Simulation summary

Task: estimate the PET-OMAD-S (machine-learned potential) result for 1T-titanium(IV) selenide (remark: doubtful: it includes the strain energy of another functional's geometry).
Answer: formation energy -1.14 eV per atom

Q: What does PBE give for AlBP₂ in R3m?
A: The highest zone-centre vibration of the computed cell is 696.2 cm⁻¹.

Q: What does PBEsol give for GaAl₄AsP₄ in I-4?
A: The formation energy is -0.51 eV per atom.

Q: What does LDA give for the ordered Hf₀.₅Zr₀.₅N(11-20) surface in P-6m2 (film 7.8 angstroms in thickness)?
A: The mean distance to the nearest neighbour is 2.142 Å, the distance between the film's outermost nuclei is 6.229 Å and the shortest distance between two atoms is 2.055 Å.

Task: estimate the PBEsol result for copper germanium telluride (Cu₂GeTe₃) in Imm2.
Answer: density of states within about 0.2 eV of the Fermi level 0.176 states/eV per atom

Q: What does PBEsol give for the ordered Mg₀.₅Zn₀.₅O(11-20) surface in R3m (film 6.5 angstroms in thickness)?
A: The surface energy is 1.23 J/m².

Q: What does PBEsol give for the TlBiSeTe(11-20) surface in R3m (film 8.7 angstroms in thickness)?
A: The electron affinity is 3.79 eV.

Q: What does r2SCAN give for a two-dimensional (2D) nanosheet of W₃TeSe₅ (remark: doubtful: the cell and its end members may not have kept one structure)?
A: The energy of mixing from WTe2 and WSe2 as such sheets is 8.561 meV/atom.

Q: What does LDA give for the ordered Mg₀.₆Zn₀.₄O(100) surface in C2/m (film 12.9 angstroms in thickness)?
A: The computed band gap is 0.00 eV.

Q: What does PET-OMat-S+D3(BJ) (machine-learned potential) give for a (100)-oriented surface of AgAuS (silver gold sulfide) in Cmcm (film 6.7 angstroms in thickness)?
A: The surface energy is 0.67 J/m².

Q: What does PBEsol give for Al₂B₃As₅ in Cm?
A: The density is 4.507 g/cm³, the mean distance to the nearest neighbour is 2.152 Å, the lattice constant a is 12.16 Å, the lattice constant b is 3.590 Å, the lattice constant c is 8.903 Å and the β of the conventional cell is 119.1 °.

Task: estimate the PBEsol result for V_O⁰ (next to 2 Al and 1 Sc) in ScAl₃O₆ (scandium aluminum oxide) in Cm (supercell of 30 atoms).
Answer: computed widest gap near the Fermi level 1.869 eV and computed gap between filled and empty levels 1.679 eV

In the lab, GeO2 (rutile, P42/mnm) shows a band gap of 4.68 eV.
Q: What does HSE03 give for cristobalite-type germanium(IV) oxide in P4₁2₁2?
A: The computed smallest direct gap is 4.829 eV.

Task: estimate the r2SCAN result for V_Se⁰ in a sheet of GeAsSe (supercell of 24 atoms) (remark: doubtful).
Answer: electron affinity 4.36 eV

Task: estimate the MACE-MPA-0 (machine-learned potential) result for V_Ni⁰ in CoNiB (cobalt nickel boride) in Fmmm (-2.4% biaxial strain in the (100) plane ({001} in the parent tetragonal cell), 24-atom supercell, referenced to the pure elements).
Answer: formation energy 1.24 eV

Task: estimate the PBE result for the (11-20) surface of CdNiSe2 in R3m (6.1 Å film).
Answer: net magnetic moment 0.16 μB per atom

Task: estimate the PBEsol result for YSc₂InN₄ (yttrium scandium indium nitride) in I-4m2.
Answer: lattice constant a 4.626 Å, lattice constant c 9.233 Å, density 5.878 g/cm³, mean distance to the nearest neighbour 2.237 Å and shortest distance between two atoms 2.195 Å

Q: What does PBEsol give for V_W⁰ (next to 5 S and 1 Te) in a sheet of W₃S₅Te (supercell of 27 atoms)?
A: The height between the outermost atoms is 3.609 Å, the mean outward shift of the defect site's first shell of neighbours is -0.055 Å and the largest shift of a host atom is 0.582 Å.

Task: estimate the PBEsol result for a slab cut parallel to the (311) plane of AuGe₂ (gold germanide) (slab thickness of about 8 Å) (remark: doubtful).
Answer: density of states within about 0.2 eV of the Fermi level 0.341 states/eV per atom

Task: estimate the LDA result for FeB-type LaSi in Pnma.
Answer: density of states within about 0.2 eV of the Fermi level 0.867 states/eV per atom

Q: What does PBE give for V_S⁰ in BaTaS₃ (barium tantalum sulfide) in P6₃/mmc (supercell of 30 atoms) (remark: doubtful)?
A: The density of states within about 0.4 eV of the Fermi level is 0.384 states/eV per atom.

Q: What does PBEsol+U give for BaSrZnTeO₆ in F-43m (remark: doubtful)?
A: The static dielectric constant is 22.3.

Task: estimate the PBE result for TaNb₂N₃ (tantalum niobium nitride) in R32.
Answer: volume 10.9 Å³ per atom

Task: estimate the r2SCAN result for La substituting for Hf in HfB2 in P-3m1 (1 in 18).
Answer: substitution energy 4.68 eV

Task: estimate the HSE03 result for Pb₄SnS₂Te₃ in R-3m.
Answer: computed band gap 0.62 eV

Task: estimate the MACE-MPA-0 (machine-learned potential) result for Zr substituting for Nb (site 2 of 2) in TaNb3Al12 in Pmmm (1 in 6).
Answer: substitution energy -0.09 eV

Q: What does PBEsol give for ordered ZnTe₀.₂₅Se₀.₇₅ in P-43m?
A: The density is 5.483 g/cm³, the mean distance to the nearest neighbour is 2.474 Å, the lattice constant a is 5.745 Å, the mean distance from Te to its 4 nearest neighbours is 2.577 Å and the mean distance from Se to its 4 nearest neighbours is 2.459 Å.

Task: estimate the PBEsol result for a neutral Ta-on-Ge antisite in LiGeTaO5 in C2/c (32-atom cell).
Answer: computed widest gap near the Fermi level 3.751 eV and computed gap between filled and empty levels 0.000 eV

Task: estimate the rev-vdW-DF2 result for a two-dimensional (2D) nanosheet of hafnium(IV) telluride (HfTe₂) in P-3m1 (5L).
Answer: cleavage energy 0.38 J/m²

Task: estimate the PBEsol+D3 result for ordered Al₀.₅In₁.₅O₃ in R3.
Answer: formation energy -2.02 eV per atom

Q: What does LDA give for MgZn4O5 in Imm2 (remark: doubtful: it includes the strain energy of another functional's geometry)?
A: The formation energy is -1.85 eV per atom.

In experiments on WS2 (R3m), the volume is 17.74 Å³/atom (diffraction).
Task: estimate the optB88-vdW result for rhombohedral tungsten(IV) sulfide.
Answer: volume 18.4 Å³ per atom